DFT results

r2SCAN+SOC run on Ir₂LaZn₂ [I4/mmm] finished: ΔEf = -0.43 eV atom⁻¹
DFT (PBEsol) run on CuIn [P6₃/mmc], +3% strain applied along the [11̄00] axis finished: V/N = 18.3 Å³/atom
r2SCAN+rVV10 run on Ge₃PbSi [Imm2] finished: ΔEf = 0.18 eV atom⁻¹
hybrid DFT (HSE06) run on InGa3O6 [R-3], on the lattice of InAl3O6 finished: computed E_gap = 4.77 eV; vs observed: In0.5Ga1.5O3 (alloy, monoclinic beta-Ga2O3 type (dominant), C2/m): band gap = 4.55 eV (film)
PET-MAD-S 1.6 (machine-learned potential) run on AsBa₄BiMg₂Sb₂ [Pm] (remark: without LO-TO splitting) finished: maximum zone-center phonon frequency (no LO-TO splitting) = 262 cm-1
EV93 run on MgCdO2 [R3m] finished: computed E_gap = 1.20 eV
DFT (PBEsol) run on AlCu₃ [Imm2] finished: V/N = 12.0 Å³/atom
hybrid DFT (HSE06) run on Pb2Sn2SeTe3 [R3m], -0.5% biaxial strain in the (0001) plane finished: computed direct band gap = 0.668 eV, elastic strain energy = 0.334 meV atom⁻¹, mean in-plane normal stress in the tension-positive convention = -0.337 GPa
DFT (PBEsol) run on B20 MnSi [P2₁3], +1.5% (001) biaxial strain finished: V/N = 11.4 Å³/atom; vs observed: unstrained MnSi (P213): volume = 11.84 Å³/atom (diffraction)
SCAN+rVV10 run on rutile SnO2 [P42/mnm] finished: V/N = 12.0 Å³/atom; vs observed: volume = 11.92 Å³/atom (diffraction)
MACE-MPA-0 (machine-learned potential) run on CuHfSn [P6₃mc] finished: V/N = 18.7 Å³/atom
DFT (r2SCAN) run on MgS₃Sn [Pnma] finished: electron effective mass = 0.26 m₀
optB88-vdW run on LaZr2Ir2 [I4/mmm] finished: ΔEf = -0.86 eV atom⁻¹
rev-vdW-DF2 run on Mo₂S₃Te [Pm] finished: computed direct band gap = 1.302 eV
DFT (PBEsol) run on Ag₃FO₄S [P4̄3m], -1% strain applied along the [110] axis finished: computed direct band gap = 1.658 eV
EAM (force field) run on TiNi3Pt [Cm] finished: S-wave velocity of the polycrystalline material = 2.071 km s⁻¹, Debye temperature (elastic) = 298.6 K
DFT-LDA run on CuRh₂Zn [I4̄m2] finished: ΔEf = -0.07 eV atom⁻¹
CHGNet 0.3.0 (machine-learned potential) run on Fe2P2O7 [C2/m] (remark: doubtful: it relaxed to a cell whose proportions differ from the given one's by over 8%; without LO-TO splitting) finished: maximum zone-center phonon frequency (no LO-TO splitting) = 1008 cm-1
DFT (r2SCAN) run on HfN₆VZr₄ [P3m1] (remark: not the ground state; doubtful) finished: N(E) within ~0.4 eV of EF = 0.444 states/eV per atom
DFT (r2SCAN) run on AsB₃InP₃ [P3m1] finished: density = 4.181 g/cm³, mean NN distance = 2.038 Å, unit-cell parameter a = 3.197 Å, lattice parameter c = 14.14 Å, ⟨d⟩ from the B site to its 4 NNs = 1.981 Å
PET-OMat-S (machine-learned potential) run on Al₂AuNb [P4/mmm], +2% (100) biaxial strain finished: V/N = 16.6 Å³/atom
rev-vdW-DF2 run on γ-GaSe [R3m] finished: computed direct band gap = 0.631 eV; vs observed: band gap = 2.0 eV
MACE-MPA-0 (machine-learned potential) run on CsLuO₂ [P6₃/mmc] (remark: without LO-TO splitting) finished: maximum zone-center phonon frequency (no LO-TO splitting) = 489 cm-1
RS-DDH run on La₂O₇Ti₂ [C2/m] finished: computed direct band gap = 6.475 eV; vs observed: La2O7Ti2 (layered perovskite, P21): band gap = 4.05 eV (powder, UV-Vis diffuse reflectance)
hybrid DFT (HSE06) run on Ag₂Ru₄TaW [C2/m] finished: computed E_gap = 0.00 eV
SevenNet-0+D3(BJ) (machine-learned potential) run on HgO [P3₂21], +4.5% (112̄0) biaxial strain (remark: without LO-TO splitting) finished: maximum zone-center phonon frequency (no LO-TO splitting) = 560 cm-1
hybrid DFT (HSE06) run on Co₂LaSn₂Zr [P3̄m1] finished: ΔEf = -0.38 eV atom⁻¹
SevenNet-0 (machine-learned potential) run on CNTa₂Zr₂ [P2/m] finished: V/N = 15.2 Å³/atom
BEEF-vdW run on HfO₄Sn [Cmmm], -0.75% (100) biaxial strain finished: computed E_gap = 2.28 eV
PET-OMat-S (machine-learned potential) run on Ag₂GaInSe₄ [I4̄2m] (remark: without LO-TO splitting) finished: maximum zone-center phonon frequency (no LO-TO splitting) = 230 cm-1
DFT-LDA run on Ca2CdTeO6 [R3] finished: computed direct band gap = 2.188 eV; vs observed: Ca2CdTeO6 (P21/c): band gap = 3.9 eV (powder, diffuse reflectance)
PBEsol+DMFT run on tulameenite (CuFePt₂) finished: computed E_gap = 0.00 eV